Within LDA (VWN), hexagonal niobium monoselenide [#187] is found to have a DOS near EF (about ±0.2 eV) of 0.705 states/eV per atom and a Fermi-surface average of vF of 4.921 10⁵ m/s.
tetragonal Ni₂Cu₂Al₃ [#107] (+1.2% biaxial strain parallel to (001)) was studied in HSE, where its DOS near EF (about ±0.2 eV) equals 0.248 states/eV per atom, its E_strained − E_unstrained equals 1.377 meV per atom and its average in-plane stress (tensile positive) equals 1.436 GPa.
NbRuFeIn [F-43m] (+3% biaxial strain in the (001) plane) was studied in GGA-PBEsol, where its DOS near EF (about ±0.2 eV) equals 0.306 states/eV per atom, its Fermi-surface average of vF equals 1.987 10⁵ m/s, its E_strained − E_unstrained equals 28.40 meV per atom and its average in-plane stress (tensile positive) equals 9.955 GPa.
tetragonal Nb₂MnIn [#123] ((001)-plane biaxial strain: -1.5%, cell clamped out of plane) was studied in GGA-PBEsol, where its DOS near EF (about ±0.2 eV) equals 0.745 states/eV per atom, its Fermi-surface average of vF equals 3.484 10⁵ m/s, its E_strained − E_unstrained equals 10.61 meV per atom and its average in-plane stress (tensile positive) equals -6.746 GPa.
tetragonal La₄Pb₂O [#139] was studied in vdW-DF (remark: doubtful: the average over energy may be far from the value at the Fermi level itself, and can even change the other way), where its DOS near EF (about ±0.2 eV) equals 1.257 states/eV per atom.
Within GGA-PBEsol, tetragonal HfFe₆Ir [#123] is found to have a DOS near EF (about ±0.2 eV) of 0.720 states/eV per atom, a spin polarization near EF of -0.54 %, a maximum local spin moment of 2.564 Bohr magnetons and a local orbital moment on the most magnetic species of 0.076 Bohr magnetons.
Within DFT-LDA, hexagonal MgSnSe₂ [#187] (same cell size and shape as MgZnSe₂) is found to have a DOS near EF (about ±0.2 eV) of 0.090 states/eV per atom.
Within mTASK, tetragonal ordered BaIn₂.₅Al₁.₅ [#115] (P = 2 GPa) is found to have a DOS near EF (about ±0.2 eV) of 0.210 states/eV per atom.
Within r²SCAN, rhombohedral IrSn [#166] is found to have a DOS near EF (about ±0.2 eV) of 0.544 states/eV per atom, a Fermi-surface average of vF of 5.704 10⁵ m/s, an isotropic shear modulus μ (Hill approximation) of 43.47 GPa, a Young's modulus (Voigt–Reuss–Hill average) of 120.3 GPa, a structural energy difference relative to the P63/mmc form of 369.7 meV per atom and a Poisson's ratio (Hill) of 0.384.
Hf3W [Immm] (on the lattice of Ta3W) was studied in rev-vdW-DF2, where its DOS near EF (about ±0.2 eV) equals 1.074 states/eV per atom and its Fermi-surface average of vF equals 4.128 10⁵ m/s.
Within HSE, tetragonal silicon carbide [#115] is found to have a DOS near EF (about ±0.2 eV) of 0.183 states/eV per atom.
Within TASK, orthorhombic ZrTaNb₆ [#38] is found to have a DOS near EF (about ±0.2 eV) of 1.330 states/eV per atom.
orthorhombic MoPd₂ [#63] was studied in DFT-LDA, where its DOS near EF (about ±0.2 eV) equals 0.576 states/eV per atom.
Within PBEsol+SOC, tetragonal BaIrPb [#129] (P = 4 GPa) is found to have a DOS near EF (about ±0.2 eV) of 0.746 states/eV per atom.
tetragonal Sc₂O [#141] was studied in DFT-LDA, where its DOS near EF (about ±0.2 eV) equals 0.811 states/eV per atom.
Within GGA-PBEsol, cubic La₆In₂C [#225] is found to have a DOS near EF (about ±0.2 eV) of 0.979 states/eV per atom.
Within GGA-PBEsol, orthorhombic Mo₂Co₂Al [#71] (same cell size and shape as Ti₂Co₂Al) is found to have a DOS near EF (about ±0.2 eV) of 1.022 states/eV per atom.
Within DFT-LDA, cubic NpAl₃ [#221] (+4.5% uniaxial deformation along [110]) (remark: not the ground state) is found to have a DOS near EF (about ±0.2 eV) of 1.879 states/eV per atom, a Fermi-surface average of vF of 1.160 10⁵ m/s, a spin polarization near EF of 74.89 %, a maximum local spin moment of 3.343 Bohr magnetons, an E_strained − E_unstrained of 15.64 meV per atom and a uniaxial stress σ (positive in tension) of 5.884 GPa. Experiment gives unstrained NpAl3 (Pm-3m) an ordered moment of 1.3 μB (polycrystal, for Np, neutron diffraction and 237Np Mössbauer spectroscopy).
Within r²SCAN, InAl2C [R-3m] is found to have a DOS near EF (about ±0.2 eV) of 0.112 states/eV per atom.
orthorhombic Hf₂Te [#63] was studied in AM05, where its DOS near EF (about ±0.2 eV) equals 0.633 states/eV per atom.
tetragonal Co₃FePdNi₃ [#99] was studied in GGA-PBEsol, where its DOS near EF (about ±0.2 eV) equals 1.138 states/eV per atom, its spin polarization near EF equals -72.69 % and its maximum local spin moment equals 2.703 Bohr magnetons.
Within GGA-PBEsol, monoclinic Ca₄Ni₄Al [#12] (-0.75% biaxial strain parallel to (010)) is found to have a DOS near EF (about ±0.2 eV) of 0.516 states/eV per atom, an E_strained − E_unstrained of 0.731 meV per atom and an average in-plane stress (tensile positive) of -0.799 GPa.
orthorhombic Y₂AgGe₆ [#38] was studied in SCAN (remark: doubtful: the k-mesh, or the interpolation on it, may be too coarse), where its DOS near EF (about ±0.2 eV) equals 0.280 states/eV per atom.
Within PBEsol+SOC, PuCoC2 [Amm2] (+2.25% biaxial strain in the (001) plane) is found to have a DOS near EF (about ±0.2 eV) of 1.454 states/eV per atom, a maximum local spin moment of 4.328 Bohr magnetons and a highest atom-resolved orbital moment mL in absolute value of 2.538 Bohr magnetons.